First-principles data

CaAgAs in F$\bar{4}$3m; r2SCAN+D3(BJ); volume per atom: 22.8 Å³ per atom; vs lab value: CaAgAs (P-62m): volume = 21.32 Å³/atom (diffraction)
In5As2Sb3 in R3m, +0.75% biaxial strain in the (11-20) plane; r2SCAN meta-GGA; volume per atom: 32.8 Å³ per atom
K$_{4}$BeP$_{2}$ in R$\bar{3}$m; PET-OMat-S (machine-learned potential); volume per atom: 32.7 Å³ per atom; vs lab value: volume = 32.36 Å³/atom (diffraction)
RaIn$_{2}$Br$_{6}$ in R3; rVV10; volume per atom: 38.5 Å³ per atom
Sn$_{7}$C in P$\bar{4}$3m; r2SCAN meta-GGA; volume per atom: 29.7 Å³ per atom
ordered Cd$_{0.25}$Mg$_{0.75}$Se$_{0.5}$S$_{0.25}$Te$_{0.25}$ in Cm; PET-OMAD-S (machine-learned potential); volume per atom: 27.3 Å³ per atom
CaAu$_{2}$GaAl in I$\bar{4}$m2; HSE06 hybrid DFT; volume per atom: 20.6 Å³ per atom
FeAu$_{5}$ in Cmmm; r2SCAN meta-GGA; volume per atom: 16.9 Å³ per atom
ordered Na$_{1.5}$Li$_{0.5}$Te in P$\bar{4}$m2; SevenNet-l3i5+D3(BJ) (machine-learned potential); volume per atom: 28.6 Å³ per atom
KZnAs in P4/nmm; DFT-LDA; volume per atom: 22.6 Å³ per atom; vs lab value: KZnAs (P63/mmc): volume = 26.43 Å³/atom (diffraction)
silicon dioxide in Pna2$_{1}$; PET-MAD-S 1.6 (machine-learned potential); volume per atom: 14.6 Å³ per atom; vs lab value: SiO2 (P3121): volume = 12.58 Å³/atom (diffraction)
AuGaSTe in Cc; OFR2; volume per atom: 25.1 Å³ per atom